MACE-MPA-0+D3(BJ) (machine-learned potential) gives SnSiO4 [C2221] a lowest zone-center optical phonon frequency (negative if imaginary) of 66.69 cm⁻¹. DFT-PBEsol predicts that ordered Ba0.5Sr0.5ZrO3 [Amm2] has a length of lattice vector a of 8.308 Å, a unit cell dimension b of 5.877 Å, a c-axis length of 5.896 Å, a ρ_calc of 5.808 g/cm^3, a mean distance to the closest neighbouring atom of 2.205 Å and an average distance from Ba to its 12 nearest neighbors of 2.966 Å. GLLB-SC predicts that a nanosheet of 3R-MoSe2 [R3m] (1L) has a conduction-band effective mass of 0.54 m0. DFT-PBE predicts that the point defect C(N) in GaAlNP [P3m1] (1/9 substitution) has a length of lattice vector a of 3.469 Å, a c-axis length of 5.923 Å, an average distance from the dopant site to its 4 nearest neighbors of 2.025 Å and a change in average atomic volume of -0.144 %. DFT-PBE gives HfSnSi2O8 [I-4m2] a conduction-band effective mass of 0.43 m0. r2SCAN+SOC gives the (010) surface of Sr4In2PN [Amm2] (5.9 Å film) (remark: doubtful: it includes the strain energy of another functional's geometry) a specific surface energy of 0.7 J m⁻². DFT (LDA) gives Si8Ge3C5 [I-4m2] (remark: doubtful: it includes the strain energy of another functional's geometry) an E_mix (ref. SiC and SiGe, both F-43m) of 433.1 meV per atom. DFT-PBEsol predicts that the (0001) facet of InCu3O2 [R-3m] (9.7-Å-thick slab) has a specific surface energy of 0.2 J m⁻². DFT (LDA) gives the (100) facet of LiBeAs [P4/nmm] (11.3-Å-thick slab) a CBM depth below vacuum of 3.2 eV. rev-vdW-DF2 gives a sheet of PbSeO3 [P21/m] (1 layer) a mean distance to the closest neighbouring atom of 1.848 Å, a thickness between the outermost atoms of 2.684 Å, a length of lattice vector a of 5.899 Å and a unit cell dimension b of 6.760 Å. DFT-PBE gives the point defect V(Ti)^0 in ordered Hf0.5Ti0.5Si2 [P2/c] (24 atoms per supercell, pure elements as reference) a defect formation energy of 4.0 eV. DFT-PBEsol gives a slab cut parallel to the (100) plane of ordered Ga0.5Al0.5N (approximately 10 Å in thickness, {11-20}-oriented with respect to the parent hexagonal axes) an ionization potential of 5.9 eV. DFT-PBE predicts that a slab cut parallel to the (0001) plane of Fe3Ni2 (~8 Å slab cut parallel to {111} of the cubic parent structure, with W occupying the outermost Fe sites) has a mean distance to the closest neighbouring atom of 2.353 Å, a thickness between the outermost atoms of 7.154 Å and a nearest-neighbor distance between a substituted site and the rest of the film of 2.339 Å. DFT-PBE predicts that the (010) facet of M'-YTaO4 (5.4-Å-thick slab) (remark: doubtful: it includes the strain energy of another functional's geometry) has a specific surface energy of 0.6 J m⁻². PBE+D3(BJ) predicts that the point defect V(S)^0 (site 1 of 4) in ordered W0.75Mo0.25S2 [P-6m2] (48 atoms per supercell, pure elements as reference) has a defect formation energy of 3.5 eV. Measurements on YAuSn (P63mc) find a volume of 22.87 Å³/atom (diffraction). PET-OMAD-S (machine-learned potential) predicts that half-Heusler YAuSn has an atomic volume of 24 Å^3/atom. DFT-PBEsol gives the (11-20) facet of O3-NaRhO2 [R-3m] (6.2-Å-thick slab) a specific surface energy of 1.9 J m⁻². DFT (r2SCAN) gives C substituting for N (next to 2 Ge and 2 Hf) in Hf3Ge3N8 [Imm2] (1 in 16) a calculated largest spacing between adjacent energy levels near the Fermi level of 0.598 eV and a calculated electronic gap between occupied and empty levels of 0.598 eV. MACE-MPA-0 (machine-learned potential) predicts that the point defect V(Si)^0 in inverse Heusler Mn2RuSi (32 atoms per supercell, pure elements as reference) has a defect formation energy of 3.1 eV. DFT-PBE gives ordered Ge1.5Sn0.5SiN4 [R-3m] (remark: doubtful) a ⟨ε∞⟩ of 6.649 and a polarization-averaged long-wavelength refractive index of 2.579. DFT-PBEsol predicts that the (100) facet of SrHBr [P4/nmm] (8.4-Å-thick slab) has an ionization potential of 5.2 eV. PET-OMAD-S (machine-learned potential) gives CsPbBrCl2 [P4/mmm] an atomic volume of 37 Å^3/atom. DFT (r2SCAN) gives a slab cut parallel to the (001) plane of BaAgO2 (thickness ≈ 9 Å, indices referred to the ordered cell, Rb substituted for the outermost Ba) a calculated band gap of 0.0 eV. When SbSI (Pnma) is measured, the band gap is 1.88 eV. DFT (LDA) predicts that SbSI [Pnma] has a calculated band gap of 1.4 eV.